Computed values

With r²SCAN+rVV10, we obtain for BeCdSi2P4 (I-42m, #121) a formation energy of -0.29 eV atom⁻¹. With HSE06 hybrid DFT, we obtain for Sr2CaTi3O9 (strontium calcium titanium oxide) (P4/mmm, #123) a calculated minimum direct band gap of 3.79 eV and a calculated energy gap including spin-orbit interaction of 3.36 eV. Calculations on the (131) facet of Hf2TaC2 (hafnium tantalum carbide) (C2/c, #15) with r2SCAN meta-GGA yield a vacuum work function of 3.77 eV. Calculations on Sc2O (R-3m) with r2SCAN meta-GGA yield a crystallographic density Dx of 3.77 g/cm3, a cohesive energy of 5.68 eV atom⁻¹ and a DOS at the Fermi level of 0.794 per eV per atom. Calculations on zinc in an interstitial position in Mg3HgTe4 (magnesium mercury telluride) (P-43m, #215) with r²SCAN+rVV10, against HSE06's band edges yield a donor energy level below the bottom of the conduction band of 0.26 eV and a distance of the deepest charge transition level from the closer band edge of 0.34 eV. With r2SCAN meta-GGA, we obtain for Hf2Cr2C3 (hafnium chromium carbide) (C2/m, #12) an atomic volume of 11.8 Å³ per atom. Calculations on MgTeO4 (P2/c, #13) with HSE06 hybrid DFT yield a calculated energy band gap of 3.69 eV. Calculations on tin(II) phosphite (Cc, #9) with r²SCAN+rVV10 yield a modulus of elasticity in shear of 20 GPa and a Young's modulus of 46 GPa. Calculations on the (100) olivine-type Mg2GeSe4 surface with r2SCAN meta-GGA yield a γ_surf of 0.33 J/m2. With r2SCAN meta-GGA, we obtain for intermetallic HfNbSn (I4/mmm, #139) a surface energy for the energetically favored orientation and termination of 1.20 J/m2 and a Φ (lowest-energy face, lowest-energy termination) of 3.76 eV. With r²SCAN+rVV10, we obtain for the (100) CaFe2O4-type calcium gallate surface an ionization potential (IP) of 4.34 eV. Calculations on the (112) intermetallic LaNiIn4 surface (Cmcm, #63) with RPBE yield an adsorption energy of atomic hydrogen at the GGA-RPBE level of -0.39 eV. With HSE06 hybrid DFT, we obtain for hexagonal gallium telluride a calculated energy band gap of 0.73 eV. When GaTe (P63/mmc) is measured, the smallest direct gap is 1.45 eV (film, optical transmission). Calculations on Bi3InO6 (bismuth indium oxide) (Cmc21, #36) with HSE06 hybrid DFT yield a calculated minimum direct band gap of 3.19 eV, a calculated energy gap including spin-orbit interaction of 2.80 eV and a crystallographic density Dx of 8.65 g/cm3. With r2SCAN meta-GGA, we obtain for intermetallic TmPt2 (Fd-3m, #227) an atomic volume of 18.2 Å³ per atom. Experiment gives TmPt2 (Fd-3m) a volume of 17.97 Å³/atom (diffraction). With r2SCAN meta-GGA, we obtain for Y2InGe2 (P4/mbm) a mean E_vac for a set of vacancies of 0.81 eV. Calculations on the (311) surface of Cu (Fm-3m) with r2SCAN meta-GGA yield a vacuum work function of 4.47 eV. As measured, it has a work function of 4.42 eV ((311) face). Calculations on Ba2WO5 (Pnma) with r²SCAN+rVV10 yield a modulus of elasticity in shear of 52 GPa and a Young's modulus of 132 GPa. Calculations on the (10-1) facet of Li3V6O16 (lithium vanadium oxide) (Pm, #6) with r2SCAN meta-GGA yield a γ_surf of 0.47 J/m2. With RPBE, we obtain for the (001) facet of PrCoGe (praseodymium cobalt germanide) (P4/nmm, #129) a ΔE_ads of undissociated CO2 at the RPBE level of -1.08 eV. Calculations on Tm2V3Ge4 (thulium vanadium germanide) (Pnma, #62) with r2SCAN meta-GGA yield a formation energy of -0.68 eV atom⁻¹. With r²SCAN+U+rVV10, we obtain for the (001) facet of Li4Ni3Ti5O16 (lithium nickel titanium oxide) (P1, #1) (remark: may be polar) a γ_surf of 1.17 J/m2. Calculations on intermetallic NbCu3 (Pmmn, #59) with r2SCAN meta-GGA yield a bulk modulus B0 of 180 GPa. With r2SCAN meta-GGA, we obtain for TbSnO3Cl (C2/m, #12) (remark: 4f moments left out) a magnetic moment per atom of 0.00 μ_B/atom. Calculations on PbHg2I6 (lead mercury iodide) (C2/m, #12) with r²SCAN+rVV10 yield a magnetic moment per atom of 0.00 μ_B/atom. With a search for hops corrected in HSE06 (with a learned potential, which alone relaxed some or all structures), we obtain for CaSnF6 (calcium tin fluoride) (R-3, #148) a F vacancy migration barrier for 3D diffusion (HSE06) of 0.708 eV. With r2SCAN meta-GGA, we obtain for Hf2Ta2NbC5 (R3m) a magnetic moment per atom of 0.00 μ_B/atom. With r2SCAN meta-GGA, we obtain for a neutral Ca vacancy in Ca2Ag2Al (Immm) (Ca-rich) a formation enthalpy of 2.25 eV. With r²SCAN+rVV10, we obtain for inverse spinel Zn2SnO4 (Imma) a m*_DOS,e of 0.24 m0, a hole DOS mass of 6.10 m0, a minimum CB to CB+1 separation ΔE_min around the CBM of 3.32 eV, a m*e along the lightest axis of 0.25 m0, an electron effective mass in the heaviest direction of 0.25 m0 and an energy of the lowest opposite-spin conduction state above the conduction band minimum of 0.00 eV. Experimentally, Zn2SnO4 (Fd-3m) has an electron mass of 0.23 m_e. Calculations on the (101) Cd5OS4 surface (I-4m2, #119) with r2SCAN meta-GGA yield a γ_surf of 0.56 J/m2. With HSE06 hybrid DFT, we obtain for a neutral vacancy on the oxygen sublattice in KSbTeO6 (P-31c, #163) (O-rich) a formation enthalpy of 2.82 eV. With HSE06 hybrid DFT, we obtain for InAl2N3 (indium aluminum nitride) (P63mc, #186) a calculated minimum direct band gap of 2.48 eV.